First-principles data

compound & space group & method & calculated smallest direct gap [eV] & measured \\
\hline
Sr$_2$Al$_2$O$_5$ & C2/m, No. 12 & MS-PBEl & 4.640 & - \\
SnSeS$_4$ & P2/m, No. 10 & DD-RSH-CAM & 2.097 & - \\
hafnium(IV) selenide (HfSe$_2$) & Pca2$_1$, No. 29 & PBEsol0 & 2.443 & HfSe2 (1T, P-3m1): smallest direct gap 2.02 eV (reflectivity) \\
Be$_2$CdS$_2$Se & Cmc2$_1$, No. 36 & B3PW91 & 4.029 & - \\